Calculated properties

Q: What does LDA give for the (10-10) surface of 4H-SiC (P6<sub>3</sub>mc) (10.7 Å film, hydrogen-capped)?
A: The calculated electronic band gap is 2.62 eV.
Experimentally, bulk SiC (4H, P63mc) has a band gap of 3.2 eV (scanning tunnelling spectroscopy).